Computed values

Calculations on trechmannite (AgAsS2) (+2% biaxial strain in the (0001) plane) with DFT-PBEsol yield a volume per atom of 20.6 Å3/atom. In experiments on unstrained AgAsS2 (R-3), the volume is 21.44 Å³/atom (diffraction).
With PBE+U, we obtain for BaFe2Ga2O7 [C2/c] a volume per atom of 15.9 Å3/atom.
Calculations on Na4TeO5 [P-1] (+2.4% biaxial strain in the (001) plane) with DFT-PBEsol yield a volume per atom of 12.8 Å3/atom. As measured, unstrained Na4TeO5 (P-1) has a volume of 11.88 Å³/atom (diffraction).
Calculations on Ga2AlPAs2 [Pm] with GFN1-xTB (tight binding) yield a volume per atom of 22.7 Å3/atom.
With DFT-PBEsol, we obtain for InBiGaAlSb4 [Aem2] (-3% biaxial strain in the (100) plane) a volume per atom of 32.9 Å3/atom.
Calculations on Cr3P [I-42m] (-1% biaxial strain in the (110) plane) with DFT-PBE yield a volume per atom of 11.3 Å3/atom.
Calculations on AlSb [F-43m] with AM05 yield a volume per atom of 29.7 Å3/atom. Experiment gives it a volume of 28.86 Å³/atom (diffraction).
Calculations on Mn5FeSn2 [Amm2] with DFT-PBEsol yield a volume per atom of 13.2 Å3/atom.
With r2SCAN+rVV10, we obtain for ordered In0.5Al0.5N [P3m1] a volume per atom of 12.9 Å3/atom.
With DFT-PBEsol, we obtain for Mg2AgCd [Fm-3m] (at 4 GPa) a volume per atom of 17.9 Å3/atom.
Calculations on ordered AlTe0.25Se0.5S0.25 [P3m1] with PBE+D3(BJ) yield a volume per atom of 25.1 Å3/atom.
With SevenNet-0 (machine-learned potential), we obtain for TiSiO4 [I-4] a volume per atom of 20.9 Å3/atom.